| Crystal | Space group | Case | Functional | Remark | Result | expt. |
|---|---|---|---|---|---|---|
| orthorhombic BaSi2 | Pnma | +3.6% biaxial strain in the (100) plane, other dimensions held | HSE06 | - | calculated bandgap energy 1.43 eV | unstrained BaSi2 (Pnma): band gap = 1.24 eV (diffuse reflectance) |
| TiZnAl | P63/mmc | ε_[1-100] = -2%, uniaxial | BLYP | doubtful | DOS within ~0.2 eV of EF 0.523 states/eV per atom | - |
| MgMnCoPt | P-42m | +2% biaxial strain in the (100) plane, other dimensions held | PBEsol | - | magnetic moment 1.08 μB per atom | - |
| BaSr3O8 | Pmm2 | sheared by +1.12% between the [001] and [100] axes | evGW0@r2SCAN | - | calculated minimum direct band gap 5.831 eV; median of the optical transition energies 12.92 eV | - |
| RbTlF2 | Amm2 | - | r²SCAN | - | ΔHf -2.35 eV/atom | - |
| RbNaBa2P2 | P-4m2 | - | PET-OMat-S (machine-learned potential) | without LO-TO splitting | top zone-centre optical mode 213 1/cm | - |
| Cs2La2TeSe3 | P3m1 | - | HSE06 | - | cell volume per atom 37.9 Å³/atom | - |
| MnCo4Te6 | R-3 | - | HSE06 | not the ground state | calculated bandgap energy 0.00 eV | - |
| Ni6Pd2Sn3Sb | Pmm2 | +0.5% uniaxial strain along [001] | r²SCAN | - | calculated bandgap energy 0.00 eV | - |
| HfPd2In | P4/mmm | +1.6% (001) biaxial strain | MS-B86bl | - | cell volume per atom 18.2 Å³/atom | - |
| CdBi2S4 | R-3m | ε_[1-100] = +1.5%, uniaxial | HSE06+D3 | - | average Poisson strain -0.476 % | - |
| Sc4Pd5In | P4/mmm | - | r²SCAN | - | bulk modulus B 122 GPa | - |
| Cu3Ti-type Cu3Sn | - | sheared by +1.5% between the [010] and [100] axes | optPBE-vdW | - | DOS within ~0.2 eV of EF 0.278 states/eV per atom; strain-induced change in total energy 0.553 meV/atom; shear stress component 0.795 GPa | - |
| In5Ga3Bi8 | C2/m | - | PBEsol | - | GH 13.44 GPa; Young's modulus E in the Hill approximation 37.08 GPa; Voigt-Reuss-Hill Poisson ratio ν_VRH 0.380; longitudinal sound speed in the polycrystalline material 2.767 km s⁻¹; polycrystalline transverse sound velocity 1.218 km s⁻¹; Debye temperature from elastic constants 134.6 K | - |
| alpha-CV2 | - | ε_[100] = -1%, uniaxial | PET-OMAD-S (machine-learned potential) | - | strain-induced change in total energy 0.968 meV/atom; uniaxial tensile stress (negative in compression) -2.929 GPa | - |
| MgAg2ZrSe4 | I-4 | - | AM05 | - | electron effective mass m* 0.77 m_e | - |